Calculated properties

Q: What does PET-OMat-S (machine-learned potential) give for orthorhombic cesium lead bromide (-0.8% uniaxial strain along [001])?
A: The volume is 40.5 Å³ per atom.
In experiments on unstrained CsPbBr3 (Pnma), the volume is 39.83 Å³/atom (diffraction).

Task: estimate the TM result for Ag1 Cu4 Pt4 Ti1 [#47].
Answer: volume 13.8 Å³ per atom

Q: What does PET-MAD-S 1.6 (machine-learned potential) give for Cd2 Se1 Te2 Zn1 [#8]?
A: The volume is 30.7 Å³ per atom.

Q: What does GGA-PBEsol give for N1 Pt1 Ti3 [#221]?
A: The volume is 13.3 Å³ per atom.

Q: What does PET-OMAD-S+D3(BJ) (machine-learned potential) give for In1 Lu1 N2 [#141]?
A: The volume is 12.4 Å³ per atom.

Task: estimate the GGA-PBEsol result for Ge4Sn2S4TeSe [Cm].
Answer: volume 22.4 Å³ per atom

Q: What does r2SCAN meta-GGA give for Sr2CaF6 [Immm]?
A: The volume is 15.2 Å³ per atom.

Q: What does HISS give for silver fluoride (AgF) [#194] (remark: doubtful: it relaxed to a cell whose proportions differ from the given one's by over 8%)?
A: The volume is 15.0 Å³ per atom.
In the lab, AgF (Fm-3m) shows a volume of 14.89 Å³/atom (diffraction).

Task: estimate the HSE06 hybrid DFT result for In7N3As3Sb [Imm2].
Answer: volume 22.8 Å³ per atom

Q: What does r2SCAN+SOC give for η-Hf₃N₂?
A: The volume is 13.8 Å³ per atom.

Q: What does BLYP give for Ga1 La3 Zn2 [#123]?
A: The volume is 28.4 Å³ per atom.

Task: estimate the r2SCAN meta-GGA result for Au2 Ge1 Si1 Zn4 [#187].
Answer: volume 17.0 Å³ per atom

Task: estimate the GGA-PBEsol result for Cu6 S4 Se4 Sn1 W1 [#44] (+2.4% biaxial strain in the (010) plane).
Answer: volume 21.1 Å³ per atom

Task: estimate the PBEsol0 result for Ni2GeO4 [Fd-3m] (-2% biaxial strain in the (001) plane).
Answer: volume 9.5 Å³ per atom

Task: estimate the MACE-MPA-0 (machine-learned potential) result for Cu1 Li2 [#123].
Answer: volume 15.0 Å³ per atom

Task: estimate the MACE-MPA-0 (machine-learned potential) result for B2 In1 Lu1 O6 [#148].
Answer: volume 11.1 Å³ per atom

Task: estimate the HSE06 hybrid DFT result for SnCd3SSe3 [R3m] (at 1.5 GPa).
Answer: volume 22.8 Å³ per atom

Q: What does r2SCAN meta-GGA give for Al1 Au2 Ti1 [#123]?
A: The volume is 16.5 Å³ per atom.

Q: What does DFT-LDA give for ZnRhIn2 [P4/mmm]?
A: The volume is 16.8 Å³ per atom.

Q: What does AM05 give for In1 Li1 Pd1 Ti1 [#216]?
A: The volume is 15.6 Å³ per atom.

Task: estimate the DFT-LDA result for Sc2Se3 [Immm] (-0.5% uniaxial strain along [010]).
Answer: volume 22.9 Å³ per atom

Task: estimate the HSE06 hybrid DFT result for As2 In4 N1 P1 [#82].
Answer: volume 23.7 Å³ per atom

Task: estimate the PET-OMat-S+D3(BJ) (machine-learned potential) result for S1 Se1 Sr2 [#123].
Answer: volume 28.5 Å³ per atom

Task: estimate the MACE-MPA-0 (machine-learned potential) result for K1 Na2 O1 P1 S3 [#8] (+1.5% biaxial strain in the (001) plane).
Answer: volume 23.3 Å³ per atom

Q: What does GGA-PBEsol give for Nb [Im-3m] (+1.5% uniaxial strain along [001])?
A: The volume is 17.6 Å³ per atom.
In the lab, unstrained Nb (Im-3m) shows a volume of 18.56 Å³/atom (diffraction).

Task: estimate the GGA-PBEsol result for C1 Ge3 Si4 [#156].
Answer: volume 18.3 Å³ per atom

Task: estimate the HISS result for Al1 Zr2 [#140].
Answer: volume 21.1 Å³ per atom

Q: What does GGA-PBEsol give for O5 Pb1 Ti2 [#59] (at 3 GPa)?
A: The volume is 11.7 Å³ per atom.

Task: estimate the PET-OMat-S (machine-learned potential) result for Cd3 Hg1 Te6 Zn2 [#156] (at 0.5 GPa).
Answer: volume 33.7 Å³ per atom

Task: estimate the r2SCAN meta-GGA result for zinc-blende BeS [F-43m].
Answer: volume 14.4 Å³ per atom

Task: estimate the r2SCAN meta-GGA result for Al3PNSb [P3m1].
Answer: volume 19.3 Å³ per atom

Task: estimate the GGA-PBEsol result for Ge5 Si2 Sn1 [#35].
Answer: volume 23.4 Å³ per atom